Calculated properties

Calculations on orthorhombic SiS₂ (+1.2% uniaxial strain parallel to [100]) with PBE+D3(BJ) yield a computed band gap of 2.6 eV.

Calculations on Cd2SSe (P-4m2) (+2% uniaxial strain along [001]) with GW (G0W0@PBE) yield a computed band gap of 1.5 eV.

Experiment gives PbSe (Fm-3m) a band gap of 0.26 eV (NaCl type, at L). Calculations on rock-salt PbSe with GW (G0W0@PBEsol) yield a computed band gap of 0.6 eV.

Experiment gives ScN (Fm-3m) a band gap of 0.9 eV. Calculations on rock-salt ScN with LAK yield a computed band gap of 0.6 eV.

With WC, we obtain for LiCu2Si (Fm-3m) a computed band gap of 0.0 eV.

With DFT (LDA), we obtain for NbWSi₄ (P4/mmm) a computed band gap of 0.0 eV.

Calculations on Ru₂Ti₃ (I4/mmm) (at the lattice parameters of Ru₂Al₃) with DFT (r2SCAN) yield a computed band gap of 0.0 eV.

As measured, LuPO4 (I41/amd) at ambient pressure has a band gap of 8.27 eV (approximate value). With DFT (PBEsol), we obtain for zircon-type LuPO4 (I41/amd) (at 12 GPa) a computed band gap of 6.5 eV.

As measured, In0.5Al0.5N (alloy, wurtzite, P63mc) has an optical gap of 2.56 eV (film, sputtered on sapphire, degenerate n-type 10^20-10^21 cm-3, Burstein-Moss shifted). Calculations on ordered In₀.₅Al₀.₅N (Pmc2₁) with r2SCAN+D3(BJ) yield a computed band gap of 1.8 eV.

With PW91, we obtain for BaHgO₂ (R-3m) (biaxially strained by -1.5% in the (0001) plane, cell otherwise fixed) a computed band gap of 2.4 eV.

Calculations on InAl2P2As (I-4m2) (on the lattice of GaAl2P2As) with LDA (VWN) yield a computed band gap of 1.3 eV.

Experiment gives SrS (Fm-3m) a band gap of 4.32 eV (an indirect gap, at an unstated temperature). With DFT (PBE), we obtain for rock-salt SrS a computed band gap of 2.6 eV.

With DFT (r2SCAN), we obtain for TiRuRhAl (P4mm) a computed band gap of 0.0 eV.

In experiments on Ru (phase not stated), the band gap is 0 eV (a metal, no gap). With PW91, we obtain for Ru (Fm-3m) a computed band gap of 0.0 eV.

Calculations on delafossite LaCuO2 (R-3m) with DFT (PBEsol) yield a computed band gap of 2.4 eV.

With DFT (LDA), we obtain for RbInSe2 (R-3m) a computed band gap of 0.9 eV.